Computed values

Compound, Space group, Method, Result, lab value
CaZnSbH, "P4/nmm, no. 129", "r²SCAN, quasi-harmonic to first order", r2SCAN-calculated average linear thermal expansivity at room temperature 19.3 10⁻⁶/K; r2SCAN-calculated mean Grüneisen constant at room temperature 1.41; isochoric temperature derivative of pressure at room temperature from r2SCAN 2.40 MPa/K, -
LiSnF3, "R3m, no. 160", rev-vdW-DF2, formation enthalpy -2.64 eV per atom, -
MgCuAl2, Cmcm, PBEsol, net magnetization 0.00 μ_B/atom, -
CsPb2F5, I4/mmm, r²SCAN+rVV10, ΔE vs. competing phases 15 meV atom⁻¹, -
ordered LiI0.25Cl0.75, "Pm-3m, no. 221", HSE06, calculated band gap Eg 6.58 eV, -
ZnIn2Ga2O7, "P63/mmc, no. 194", r²SCAN+rVV10, net magnetization 0.00 μ_B/atom, -
Y2AlSi3, "P-6m2, no. 187", r2SCAN, volume 19.7 Å3/atom, -
LuOI, "Cmcm, no. 63", HSE06, calculated direct band gap 4.67 eV, -
Zn2PI, "I-42d, no. 122", "r²SCAN+rVV10, for one domain at 0 K", magnitude of the longitudinal piezoelectric coefficient d33 along c 0.0 pC/N, -
ThZnGa, "Immm, no. 71", r²SCAN+rVV10, volumetric mass density 9.31 g/cm3; ΔE vs. competing phases 12 meV atom⁻¹; E_coh 4.22 eV per atom; D(EF) 0.58 per eV per atom, -
CaGa2O2Se2, "P-3m1, no. 164", "r²SCAN+rVV10, averaged at 300 K", direction-averaged hole mass 0.85 mₑ, -
LiCaGaN2, "P21/c, no. 14", r2SCAN, volumetric mass density 4.10 g/cm3; ΔE vs. competing phases -42 meV atom⁻¹; E_coh 4.08 eV per atom, "LiCaGaN2 (monoclinic): density = 4.042 g/cm³ (173 K, calculated from X-ray cell)"
KBr3, "Pnnm, no. 58", r²SCAN+rVV10, pressure coefficient of the mean refractive index 78.29 10⁻³ per GPa; max. AOFM for longitudinal acoustic waves 279.03 10⁻¹⁵ s³/kg; max. Brillouin FOM (n⁷p²/ρv) 2573.3 10⁻⁹ m² s/kg, -
Zr2Pt3AgSb3, Imm2, r²SCAN+rVV10, effective hole mass mh* along the direction of largest mass 3.01 mₑ; VB1–VB2 splitting at the VBM 0.34 eV; smallest vertical gap to the next band up among states near the conduction band edge 0.43 eV; minimum energy spacing between the highest and second-highest valence bands near the band edge 0.25 eV; average effective mass of the heavier carrier 0.74 mₑ, -
SbOCl, "P21/c, no. 14", r²SCAN+rVV10, net magnetization 0.00 μ_B/atom, -
HfO2, Pca21, HSE06, volume 11.1 Å3/atom, HfO2 (P21/c): volume = 11.53 Å³/atom (diffraction)
CaNiGeH, "P4/nmm, no. 129", PBEsol, formation enthalpy -0.57 eV per atom, -
CuInAl4S8, R3m, HSE06, calculated direct band gap 2.02 eV, -
cubic CsCaBr3, -, r2SCAN, high-frequency dielectric constant ε∞ (r2SCAN) 2.91, -
NaLi4InO4, "P2/m, no. 10", the Bethe-Salpeter equation (on r²SCAN's bands), Bethe-Salpeter binding energy Eb of the first singlet exciton 0.703 eV; E(first bright exciton) − E(S1) 0.000 meV; total oscillator strength of the lowest bright exciton 1.44 per nm³; lowest bright exciton oscillator strength for optimally polarised light 4.3 per nm³; exciton singlet–triplet splitting 163.7 meV, -